Simulation summary

tetragonal ScBiO₂Se (space group I4mm, no. 107) was studied in revPBE, where its theoretical smallest direct gap equals 1.875 eV.

CdPb3O4 (space group P4mm) (on the lattice of CdSn3O4) was studied in PBEsol+D3(BJ), where its theoretical smallest direct gap equals 1.114 eV.

tetragonal zirconium disulfide (space group P4₂/nmc, no. 137) was studied in B3LYP, where its theoretical smallest direct gap equals 2.098 eV.

Within HSEsol, tetragonal ordered Cd₀.₅Hg₀.₅Br₂ (space group P4̄m2, no. 115) is found to have a theoretical smallest direct gap of 2.722 eV.

tetragonal Sc₂S₂Se (space group I4̄m2, no. 119) was studied in PBE0, where its theoretical smallest direct gap equals 2.078 eV.

trigonal ordered Mg₀.₅Zn₀.₅O (space group P3m1, no. 156) was studied in PBE0, where its theoretical smallest direct gap equals 4.224 eV. Measurements on Mg0.5Zn0.5O (alloy, P63mc) find a band gap of 4.5 eV (film).

BaCaYSbO6 (space group F-43m) was studied in LDA, where its theoretical smallest direct gap equals 3.337 eV.

ScTaO4 (space group P-4m2) (at 2 GPa) was studied in GGA-PBE, where its theoretical smallest direct gap equals 3.066 eV.

Within HSE06@PBE, gallium nitride (uniaxially strained by +1% along [112̄0]) is found to have a theoretical smallest direct gap of 3.145 eV. Experiment gives unstrained GaN (wurtzite, P63mc) a band gap of 3.5 eV.

orthorhombic Sc₆InN₇ (space group Immm, no. 71) (P = 12 GPa) was studied in LAK, where its theoretical smallest direct gap equals 1.019 eV.

trigonal calcium bromide (space group P3̄m1, no. 164) was studied in GW (G0W0 from LDA), where its theoretical smallest direct gap equals 6.723 eV.

Within PBE0, monoclinic Zr₂TiGeO₈ (space group Cm, no. 8) ((100) biaxial strain, ε = +1%) is found to have a theoretical smallest direct gap of 5.861 eV.